DFT results

DFT (r2SCAN) gives V3Ni2Si (space group Fd-3m) a computed Eg of 0.0 eV.

DFT (r2SCAN) predicts that columbite-type ZnV2O6 has a bulk elastic modulus of 161 GPa. In experiments on ZnV2O6 (monoclinic ambient phase, C2/m), the bulk modulus is 129 GPa (300 K, high-pressure synchrotron powder XRD).

DFT (r2SCAN) gives Fe1 Pt2 Sc1 (space group I4/mmm) a largest atom-resolved magnetic moment of 3.14 μB, a saturation magnetic polarisation Js of 0.59 T, an absolute DOS spin polarization at EF of 42 % and an energy by which FM order is favored over the best competing order of 78 meV per magnetic atom.

DFT (r2SCAN) gives the Hf1 Si1 Zr2 (1 0 0) surface (space group P4_2/n) a work function of 3.5 eV.

DFT (r2SCAN) predicts that the (010) surface of La2NiGa2 (space group Cmcm) (no spin) has a work function of 2.3 eV.

hybrid DFT (HSE06) predicts that Ta2O5 (space group C2/c) has a heat of formation of -2.9 eV/atom. When Ta2O5 (phase not stated) is measured, the formation enthalpy is -489 kcal/mol (298 K).

DFT (r2SCAN) gives C11b MoGe2 a volume per atom of 15 Å³ per atom. In experiments on MoGe2 (Pnma), the volume is 15.65 Å³/atom (diffraction).

r2SCAN+rVV10 gives WSeS (space group Pnnm) a D_calc of 8.40 g/cm^3, a decomposition energy (negative if stable) of -1 meV per atom and a cohesive energy Ec of 5.49 eV/atom.

DFT (r2SCAN) predicts that Li2AcInSe4 (space group P3121) has an ionisation energy of a hydrogen-like donor of 61.7 meV, an effective Bohr radius of a hydrogenic donor of 7.8 Å and a static permittivity εs in the screened Coulomb potential of a point charge of 16.2.

r2SCAN+D4 gives SbSeBr (space group P321) a sliding barrier ΔE_slide of 0.32 meV/Å² and an energy barrier for interlayer sliding at the more resistant gap if two exist of 0.33 meV/Å².

RPA, on RPBE's structures gives the cubic SrVO3 (0 0 1) surface (sites: 1) a RPA adsorption energy of CO of -0.39 eV.

DFT (r2SCAN) predicts that BaAgAuGeS4 (space group C2) has a net magnetization of 0.0 μB/atom.

hybrid DFT (HSE06) gives Sr3Y(BO3)3 (space group R-3) a net magnetization of 0.0 μB/atom.

DFT (r2SCAN) predicts that N6 O1 Zr6 (space group R3m) has a D_calc of 6.84 g/cm^3, a decomposition energy (negative if stable) of 93 meV per atom, a cohesive energy Ec of 7.09 eV/atom and a density of states at the Fermi level of 0.05 per eV per atom.

HSEsol predicts that Au1 Ba24 In16 P31 (space group P1) has a volume per atom of 29 Å³ per atom.

hybrid DFT (HSE06) gives Ga2 Nb11 O18 (space group P-1) a computed Eg of 0.6 eV.

DFT (r2SCAN) predicts that Au1 Nb2 W1 (space group P4/nmm) has a volume per atom of 17 Å³ per atom.

r2SCAN+U gives Mo3 O12 V2 (space group Pca2_1) a bulk elastic modulus of 57 GPa.

DFT (r2SCAN) gives the V(Sb)^0 defect in C6 Mo1 Sb2 Ti8 (space group Cm) (Sb-rich conditions) a defect formation energy of 1.9 eV.

HSE06+D3 predicts that Ga1 Ge1 Hg1 I1 (space group Pmma) has a computed direct gap Eg^dir of 1.13 eV, a computed band gap including spin-orbit coupling of 1.09 eV, a D_calc of 6.39 g/cm^3 and a decomposition energy (negative if stable) of 134 meV per atom.

DFT (r2SCAN) predicts that Pt1 Sb1 Se1 (space group P2_13) has a volume per atom of 22 Å³ per atom.

DFT (r2SCAN) predicts that Ge2 N2 Zr3 (space group R-3m) has a D_calc of 7.00 g/cm^3, a decomposition energy (negative if stable) of 221 meV per atom, a cohesive energy Ec of 6.08 eV/atom and a density of states at the Fermi level of 0.24 per eV per atom.

DFT-PBEsol gives Fe1 Si1 (space group Pm-3m) a net magnetization of 0.0 μB/atom. Experiment gives Fe1 Si1 (phase not stated) a saturation moment per atom of 0.1 μB (5 K, disordered alloy, per Fe atom, magnetisation measurements).

DFT (r2SCAN) gives the Ag1 Sn2 Y1 (1 1 0) surface (space group P4/mmm) a work function of 4.0 eV.